How well do first-principles methods describe C10H12N4O5S (P1)?

Volume: calculated: MACE-MPA-0+D3(BJ) (machine-learned potential) 10.16 Å³/atom; r2SCAN+D3(BJ) 9.229 Å³/atom; rVV10 9.3 Å³/atom; r2SCAN+rVV10 9.14 Å³/atom; HSE06+D3 9.339 Å³/atom | measured: 9.57 Å³/atom (293 K, diffraction)